Calculated properties

[WC] Tl3AsSe3 (R3m, No. 160): calculated VBM–CBM gap = 0.31 eV; vs expt.: band gap = 1.3 eV
[B3LYP+D4] In6AsP2Sb3 (P31m): calculated VBM–CBM gap = 0.00 eV
[HSE06 hybrid DFT] MnIrBr6 (C2/c, No. 15): calculated VBM–CBM gap = 0.37 eV
[DFT (PBEsol)] In2MoO6 (P42/mnm, No. 136), (001) facet, 9.6 Å film: calculated VBM–CBM gap = 1.24 eV
[DFT (PBEsol)] GaAlAs2 (Pmn21, No. 31): calculated VBM–CBM gap = 1.13 eV
[HSE06@PBE] Bi2Te3 (R-3m, No. 166): calculated VBM–CBM gap = 0.52 eV; vs expt.: band gap = 0.17 eV (rhombohedral tetradymite)
[HSE06@PBE] SnGeSSe (R3m, No. 160), (11-20) facet, 4.0 Å film: calculated VBM–CBM gap = 1.68 eV
[r2SCAN meta-GGA] Co2AgCu4 (C2/m), (100) surface, 5.3 Å film: calculated VBM–CBM gap = 0.00 eV
[DFT (PBEsol)] YAlO3 (R-3c): calculated VBM–CBM gap = 4.99 eV
[HSE06@PBE] GaAlO3 (R3c): calculated VBM–CBM gap = 5.69 eV; vs expt.: GaAlO3 (alloy, R-3c): band gap = 6.45 eV (film, XPS energy-loss onset)
[WC] InGa5AsP2Sb3 (Cm, No. 8): calculated VBM–CBM gap = 0.00 eV
[LDA (VWN)+SOC] fcc Pt, (001) facet, 7.8 Å film: calculated VBM–CBM gap = 0.00 eV; vs expt.: bulk Pt (Fm-3m): band gap = 0 eV (a metal, no gap)
[r2SCAN meta-GGA] Hf3SeS5, sheet: calculated VBM–CBM gap = 1.35 eV
[DFT (PBE)] thortveitite-type In2Si2O7, (110) facet, 15.7 Å film: calculated VBM–CBM gap = 2.13 eV
[HSE06@PBE] MgHgZnS3 (P3m1), (11-20) surface, 7.9 Å film: calculated VBM–CBM gap = 2.85 eV
[DFT (PBE)] CdSiAs2, film with its surfaces parallel to the (11-20) planes, about 8 Å thick (on the ordered crystal's own axes): calculated VBM–CBM gap = 0.35 eV
[revPBE+D3(BJ)] hexagonal close-packed Al, (10-10) facet, 7.4 Å film: calculated VBM–CBM gap = 0.00 eV; vs expt.: bulk Al (Fm-3m): band gap = 0 eV (a metal, no gap)
[PBE0@PBE] Hf5GeN8 (R-3m, No. 166): calculated VBM–CBM gap = 2.37 eV
[TPSS] TiSn2O6 (C2, No. 5): calculated VBM–CBM gap = 3.03 eV
[DFT (PBEsol)] GaAl4P5 (Imm2, No. 44), (100) facet, 7.7 Å film: calculated VBM–CBM gap = 1.30 eV
[HSE06 hybrid DFT] GeSi2 (C2/m, No. 12): calculated VBM–CBM gap = 1.12 eV
[DFT (PBEsol)] rutile-type ZrO2: calculated VBM–CBM gap = 3.57 eV; vs expt.: ZrO2 (phase not stated): band gap = 5.8 eV (gate oxide)
[DFT (PBE)] FeB, (001) film, about 7 Å thick, with P for the outermost B: calculated VBM–CBM gap = 0.00 eV
[DFT (PBE)] LaNi2Si (R-3m, No. 166): calculated VBM–CBM gap = 0.00 eV